Task: estimate the r²SCAN+D3(BJ)-ATM result for the (010) surface of TaVWSi6 (Fmm2) (15.8 Å film) (remark: doubtful: it includes the strain energy of another functional's geometry).
Answer: surface energy 2.45 J/m2

Task: estimate the DFT-PBEsol result for K₂TaNbO₆ (I4mm, no. 107).
Answer: ΔEf -2.67 eV/atom

Q: What does MACE-MPA-0 (machine-learned potential) give for Pd5Ni4 (Immm)?
A: The arithmetic mean of the Voigt and Reuss shear moduli is 66.68 GPa, the Hill-averaged Young's modulus is 177.0 GPa and the Poisson's ratio (Voigt–Reuss–Hill average) is 0.327.

Task: estimate the DFT-PBEsol result for Cu₃BiSe₄ (Pmn2₁, no. 31) (remark: without LO-TO splitting).
Answer: ω_max(Γ) 224 1/cm

Task: estimate the hybrid DFT (HSE06) result for the (100) surface of Cu2CdGeS4 (I-42m) (5.5 Å film).
Answer: computed lowest direct bandgap 1.700 eV
In experiments on bulk Cu2CdGeS4 (orthorhombic wurtzite-like, Pmn21), the band gap is 2.05 eV (quoted from earlier experiment).

Task: estimate the DFT (r2SCAN) result for the Co_Ir defect in YIrZn (Cmcm, no. 63) (substituted fraction x = 1/12).
Answer: mean density of states in a window of roughly ±0.4 eV centred on EF 0.483 states/eV per atom

Task: estimate the optB86b-vdW result for the V_Ir⁰ defect in IrGe₄ (C2/c, no. 15) (30-atom simulation cell, Ir-rich chemical potentials) (remark: doubtful: it includes the strain energy of another functional's geometry).
Answer: formation energy E_f 2.84 eV

Q: What does r²SCAN+D3(BJ) give for the V_Te⁰ defect (site 1 of 5) in PtSeTe (P3m1, no. 156) (45 atoms/cell)?
A: The mean outward NN displacement Δr around the defect is -0.016 Å and the max. displacement of host atoms is 0.186 Å.

Q: What does r²SCAN+D3(BJ)-ATM give for Cd substituting for Hg (site 1 of 2) in BeHg6Te7 (R3) (1 in 12)?
A: The substitution energy E_sub is -0.70 eV.

Task: estimate the hybrid DFT (HSE06) result for the (010) facet of MgY₃Pd₂CuAl₂ (Amm2, no. 38) (6.2-Å-thick slab).
Answer: work function Φ 2.81 eV

Task: estimate the HSE12s result for a (112̄0)-oriented slab of Sc₄PdZnGa₂ (t_film ≈ 9 Å, surface ∥ parent {110}_cubic, outermost Ga → In).
Answer: work function Φ 3.82 eV

Task: estimate the hybrid DFT (HSE06) result for the (110) facet of MoRh₃Zn₂ (P4/mmm, no. 123) (6.0-Å-thick slab).
Answer: computed Eg 0.00 eV

Task: estimate the hybrid DFT (HSE06) result for the Nb_Ta defect (site 2 of 2) in Ta₃Mo₈ (C2/m, no. 12) (substituted fraction x = 1/9).
Answer: substitution energy E_sub 0.19 eV

Task: estimate the PET-OMat-S (machine-learned potential) result for Al substituting for Ti (15-fold site) in Ti2Nb4Co7 (R3m) (1 in 8).
Answer: substitution energy E_sub -0.06 eV

Task: estimate the HSE06+D3(BJ) result for As substituting for Se in WMoS3Se (P-3m1) (1 in 6) (remark: doubtful).
Answer: computed widest band gap in the vicinity of the Fermi level 1.064 eV, total spin magnetic moment of the cell 0.500 μB and largest local magnetic moment (spin contribution) 0.154 μB

Q: What does r²SCAN+D3(BJ)+SOC give for the Bi_Sb⁰ defect (site 1 of 2) in Y₆As₂Sb₃Bi (P1̄, no. 2) (36 atoms/cell)?
A: The mean density of states in a window of roughly ±0.4 eV centred on EF is 0.131 states/eV per atom.

Task: estimate the mBEEF result for the Sn_Si defect (site 1 of 2) in SiO₂ (P2₁2₁2₁, no. 19) (x_Sn = 6.25%).
Answer: computed widest band gap in the vicinity of the Fermi level 4.941 eV and computed energy of the lowest unoccupied state relative to the highest occupied state 4.941 eV
As measured, undoped SiO2 (phase not stated) has a band gap of 9.0 eV (300 K).

Q: What does DFT-PBEsol give for the (010) facet of Mn₂TiSe₄ (Cm, no. 8) (7.0-Å-thick slab)?
A: The net spin moment is 1.16 μ_B/atom.

Task: estimate the DFT (r2SCAN) result for Ni substituting for Zn in Cu3Zn (P63/mmc) (1 in 6).
Answer: substitution energy E_sub 0.48 eV

Q: What does hybrid DFT (HSE06) give for the (010) surface of Y6N5F (C2/m) (5.2 Å film)?
A: The computed Eg is 0.00 eV.

Task: estimate the TPSS result for CaTcF₆ (Fm3̄m, no. 225) (remark: doubtful: the average over energy may be far from the value at the Fermi level itself, and can even change the other way).
Answer: mean density of states in a window of roughly ±0.4 eV centred on EF 1.032 states/eV per atom

Q: What does DFT (r2SCAN) give for the Hg_Cu defect in chalcopyrite CuBS₂ (substituted fraction x = 1/8)?
A: The substitution energy E_sub is 3.40 eV.

Task: estimate the DFT (r2SCAN) result for Zn substituting for Al (next to 4 As) in InAl3As3Sb (Pm) (1 in 12).
Answer: substitution energy E_sub 1.05 eV

Task: estimate the WC result for the (112̄0) facet of Ba₂Pt (R3̄m, no. 166) (9.0-Å-thick slab).
Answer: mean density of states in a window of roughly ±0.2 eV centred on EF 0.601 states/eV per atom

Q: What does PET-OMat-S (machine-learned potential) give for the (100) facet of Sc₅AsTe₅ (C2/m, no. 12) (12.0-Å-thick slab)?
A: The surface energy is 0.83 J/m2.

Task: estimate the DFT (r2SCAN) result for Ba4Ga3Ge (Pmm2).
Answer: mean density of states in a window of roughly ±0.4 eV centred on EF 0.803 states/eV per atom

Task: estimate the AM05 result for In₅GeSe₃S (Cm, no. 8).
Answer: computed Eg 0.00 eV

Task: estimate the DFT-PBEsol result for the (110) surface of PtCuAl (F-43m) (4.1 Å film).
Answer: work function Φ 4.71 eV

Task: estimate the DFT-PBEsol result for a (11-20) film of Co3Cu (about 7 Å thick ({110} on the underlying cubic axes), with Pt for the outermost Cu).
Answer: mean density of states in a window of roughly ±0.2 eV centred on EF 1.032 states/eV per atom, spin polarization around the Fermi energy -71.59 % and largest local magnetic moment (spin contribution) 1.891 μB

Q: What does DFT (r2SCAN) give for the (100) facet of Ti₅Au₂Al (I4/mmm, no. 139) (6.0-Å-thick slab)?
A: The work function Φ is 4.09 eV.

Task: estimate the MS0 result for a (001)-oriented slab of Ba₃Pd₃Cu (roughly 15 angstroms thick, using the ordered phase's crystallographic axes).
Answer: computed Eg 0.00 eV

Q: What does MACE-MPA-0+D3(BJ) (machine-learned potential) give for Cs₂CdTe₂ (Ibam, no. 72)?
A: The V/N is 44.6 Å³ per atom.